DFT results

At the HSE06 level, LuCoIrGe2 (I-4m2) (+1.5% biaxial strain in the (001) plane) (remark: without LO-TO splitting) shows a highest phonon wavenumber at q = 0 (without LO–TO splitting) of 306 cm^-1.
At the HSE12 level, Ag2 Cd1 S1 Se3 Si1 (Cm, no. 8) ((001)-plane biaxial strain: +1%) (remark: without LO-TO splitting) shows a highest phonon wavenumber at q = 0 (without LO–TO splitting) of 483 cm^-1.
According to r²SCAN, Bi2 Cs1 F7 (Cmmm, no. 65) (under an applied pressure of 7.5 GPa) (remark: without LO-TO splitting) has a highest phonon wavenumber at q = 0 (without LO–TO splitting) of 520 cm^-1.
According to HSE06, CuAu-ordered CuInS2 (P-4m2) (-0.5% biaxial strain in the (001) plane) (remark: without LO-TO splitting) has a highest phonon wavenumber at q = 0 (without LO–TO splitting) of 310 cm^-1. As measured, unstrained CuInS2 (I-42d) has a highest zone-centre phonon of 328 cm⁻¹ (infrared spectroscopy).